DFT results

Rb2CaS2 (space group Ibam) / r2SCAN+rVV10 / cell volume per atom: 34 A^3/atom
PbInS2 (space group R-3m) / r²SCAN / cell volume per atom: 24 A^3/atom
ScReB2 (space group Pnma) / GGA-PBE / cell volume per atom: 12 A^3/atom
CaSnP2 (space group I-42d) / r²SCAN / cell volume per atom: 27 A^3/atom
Pb3O2(OH)2 (space group C2/c) / r2SCAN+rVV10 / cell volume per atom: 15 A^3/atom
TcNiH2 (space group R-3m) / r²SCAN / cell volume per atom: 7 A^3/atom
LiRh6BP3 (space group P-6m2) / GGA-PBE / cell volume per atom: 13 A^3/atom
BeC2N3Te (space group C2/m) / r2SCAN+rVV10 / cell volume per atom: 15 A^3/atom
MgAg5 (space group P-3m1) / GGA-PBE / cell volume per atom: 18 A^3/atom
Pd3TlBiS2 (space group R-3m) / r²SCAN / cell volume per atom: 21 A^3/atom
Os2PtBe (space group P4mm) / r²SCAN / cell volume per atom: 13 A^3/atom
TaZn2 (space group Fd-3m) / r²SCAN / cell volume per atom: 15 A^3/atom
CaCd2P2 (space group P-3m1) / r²SCAN / cell volume per atom: 22 A^3/atom; vs experimental value: volume 22.28 Å³/atom (diffraction)
TlCl (space group Cmcm) / optB86b-vdW / cell volume per atom: 30 A^3/atom; vs experimental value: TlCl (Pm-3m): volume 29.68 Å³/atom (diffraction)
TlAlTeO6 (space group P312) / HSE / cell volume per atom: 12 A^3/atom
CsHI2Cl2 (space group C2/m) / vdW-DF-cx / cell volume per atom: 33 A^3/atom
Ba2PbNbO6 (space group Fm-3m) / r²SCAN / cell volume per atom: 16 A^3/atom
Li6CoCrO4F4 (space group P2/m) / r2SCAN+U / cell volume per atom: 8 A^3/atom
CsWO3(OH) (space group P21/c) / r²SCAN / cell volume per atom: 19 A^3/atom
RhPb2 (space group Fm-3m) / r²SCAN / cell volume per atom: 24 A^3/atom; vs experimental value: RhPb2 (I4/mcm): volume 21.64 Å³/atom (diffraction)
CuBr (space group Fm-3m) / r2SCAN+rVV10 / cell volume per atom: 19 A^3/atom; vs experimental value: CuBr (F-43m): volume 23.03 Å³/atom (diffraction)
TiAl2Si (space group I4/mmm) / r²SCAN / cell volume per atom: 15 A^3/atom
Al6Si4Sb (space group R-3c) / GGA-PBEsol / cell volume per atom: 18 A^3/atom
La2URu3 (space group P63/mmc) / r²SCAN / cell volume per atom: 21 A^3/atom